First-principles data

| Compound | Symmetry | Theory | Result | measured |
|---|---|---|---|---|
| ScAm2TaO6 | P2_1/c | r²SCAN | electron mass (along b) 0.68 m_e; electron mass (at 14° from a) 0.83 m_e; electron mass (at 14° from the normal to the ab plane) 1.3 m_e | - |
| Na2Cd3(P2O7)2 | P-1 | r²SCAN | electron mass (at 3° from a) 0.42 m_e; electron mass (at 15° from [1−1−1]) 0.47 m_e; electron mass (at 11° from [01−1]) 0.55 m_e | - |
| fülöppite (Pb3Sb8S15) | - | r²SCAN+rVV10 | electron mass (at 13° from [101]) 0.48 m_e; electron mass (at 22° from a) 1.0 m_e; electron mass (along b) 1.2 m_e | - |
| RbKSbF5 | Cmcm | r²SCAN+rVV10 | electron mass (along c) 1.1 m_e; electron mass (along a) 1.5 m_e; electron mass (along b) 1.7 m_e | - |
| Cu2NpSb2O4Se2 | C2/m | r²SCAN | electron mass (along b) 3.5 m_e; electron mass (at 24° from a) 3.8 m_e; electron mass (at 7° from [101]) 16 m_e | - |
| CeTiO3Br | C2/m | r²SCAN+U | electron mass (along b) 5.3 m_e; electron mass (along a) 12 m_e | - |
| Na3PbF6 | R3 | r²SCAN | electron mass (in the ab plane) 3.6 m_e; electron mass (along c) 2.8 m_e | - |
| Ca4ZrTi3Si4O20 | P-1 | r²SCAN | electron mass (at 3° from b) 0.77 m_e; electron mass (at 3° from the normal to the bc plane) 16 m_e | - |
| Fr4PoSe | P4/mmm | r²SCAN+rVV10 | electron mass (in the ab plane) 0.27 m_e; electron mass (along c) 0.26 m_e | - |
| Ba2EuI6 | P-62m | r²SCAN+rVV10 | electron mass (in the ab plane) 0.53 m_e; electron mass (along c) 0.45 m_e | - |
| CsFeGaF6 | Imma | r²SCAN+U | electron mass (along b) 0.50 m_e; electron mass (along c) 0.52 m_e; electron mass (along a) 0.56 m_e | - |
| CrPoBr | P3m1 | r²SCAN+rVV10 | electron mass (in the ab plane) 1.0 m_e; electron mass (along c) 1.0 m_e | - |
| ZnCm2TiO6 | P2_1/c | r²SCAN | electron mass (along b) 2.3 m_e; electron mass (at 4° from c) 6.0 m_e; electron mass (at 4° from the normal to the bc plane) 41 m_e | - |
| Sr2MgTeO6 | C2/m | r²SCAN | electron mass (along b) 0.43 m_e; electron mass (at 5° from the normal to the bc plane) 0.47 m_e; electron mass (at 5° from c) 0.48 m_e | - |
| C6H6NO5P | Fdd2 | r²SCAN+rVV10 | electron mass (along c) 2.5 m_e; electron mass (along a) 22 m_e | - |
| In4P6N12S | Cm | r²SCAN | electron mass (along c) 0.97 m_e; electron mass (along b) 1.6 m_e; electron mass (normal to the bc plane) 2.4 m_e | - |
| HgC10N2H8Br2 | Cmmm | r²SCAN+rVV10 | electron mass (along c) 1.7 m_e; electron mass (along a) 2.3 m_e; electron mass (along b) 35 m_e | - |
| Cs3Er3US8 | R-3m | r²SCAN+rVV10 | electron mass (in the ab plane) 3.2 m_e | - |
| Sc7BBr12 | R-3 | r²SCAN+rVV10 | electron mass (in the ab plane) 3.0 m_e; electron mass (along c) 1.5 m_e | - |
| TiSnO4 | I-4m2 | r²SCAN | electron mass (in the ab plane) 0.76 m_e | - |
| C5H4CdN2O5 | P2_1/c | r²SCAN+rVV10 | electron mass (at 9° from c) 1.9 m_e; electron mass (along b) 4.8 m_e; electron mass (at 9° from the normal to the bc plane) 20 m_e | - |
| CdV2(P2O7)2 | P-1 | r²SCAN+U | electron mass (at 4° from [11−1]) 11 m_e | - |
| FeCm2SbO7 | Imma | r²SCAN+U | electron mass (along c) 2.0 m_e; electron mass (along a) 2.4 m_e; electron mass (along b) 2.7 m_e | - |
| Cs2NaFe(CN)6 (cesium sodium hexacyanoferrate(III)) | P2_1/c | r²SCAN | electron mass (at 15° from a) 16 m_e; electron mass (along b) 36 m_e | - |
| beta-gallium(III) oxide | - | r²SCAN | electron mass (along c) 0.26 m_e; electron mass (normal to the bc plane) 0.27 m_e; electron mass (along b) 0.27 m_e | electron mass = 0.28 m_e (β, isotropic average, n-type, optical Hall effect), electron mass = 0.28 m_e (beta, monoclinic) |
| SrLaAsO | Pmc2_1 | r²SCAN+rVV10 | electron mass (along c) 0.28 m_e; electron mass (along a) 0.35 m_e; electron mass (along b) 0.55 m_e | - |
| AgCuF4 | P21/c | r²SCAN | electron mass (at 3° from a) 1.6 m_e; electron mass (along b) 2.0 m_e | - |
| Li2HgAlF8 | Cmmm | r²SCAN | electron mass (along a) 2.6 m_e; electron mass (along c) 4.6 m_e; electron mass (along b) 38 m_e | - |
| C16H15N3O6 | P1 | r²SCAN+rVV10 | electron mass (at 4° from a) 4.1 m_e; electron mass (at 8° from the normal to the ac plane) 36 m_e | - |
| PtSeS | R-3m | r²SCAN+rVV10 | electron mass (in the ab plane) 0.46 m_e; electron mass (along c) 0.51 m_e | - |
| Li2MnSiS4 | Pna21 | r²SCAN | electron mass (along a) 1.1 m_e; electron mass (along b) 2.2 m_e; electron mass (along c) 5.6 m_e | - |
| VB4O7 | Cmcm | r²SCAN+U | electron mass (along a) 7.8 m_e; electron mass (along b) 8.9 m_e | - |